## cubic silver arsenide (Ag3As) (Pm-3m)
DFT-PBEsol results
volumetric mass density: 9.723 g/cm^3
mean NN distance: 2.887 Å
lattice parameter a: 4.083 Å
average nearest-neighbor distance at the 12-coordinate Ag site: 2.887 Å

## trigonal ordered Sn1.5Ge0.5C (P3m1)
rSCAN results
remark: doubtful: it includes the strain energy of another functional's geometry
ΔHf: 0.72 eV atom⁻¹

## monoclinic lead tin oxide (PbSnO2) (P2_1/m)
rev-vdW-DF2 results
theoretical bandgap: 0.59 eV

## tetragonal lead zinc oxide (PbZnO2) (P4mm), -1.2% uniaxial strain parallel to [110]
HSE06@PBE results
theoretical bandgap: 2.82 eV

## cubic PbCsBr3 (Pm-3m), +1.5% uniaxial strain parallel to [110]
DFT-r2SCAN results
theoretical minimum direct band gap: 2.006 eV

## zinc-blende AlP (F-43m)
DFT-r2SCAN results
bulk elastic modulus: 91 GPa
measured: bulk modulus 95 GPa

## rutile SnO2, (001) plane strained biaxially by -1%
rigid-ion Morse (force field) results
average volume per atom: 11.8 A^3/atom
measured: unstrained SnO2 (P42/mnm): volume 11.91 Å³/atom (diffraction)

## tetragonal strontium zirconium tin oxide (Sr3Zr2SnO9) (P4/mmm)
TPSS results
theoretical minimum direct band gap: 3.324 eV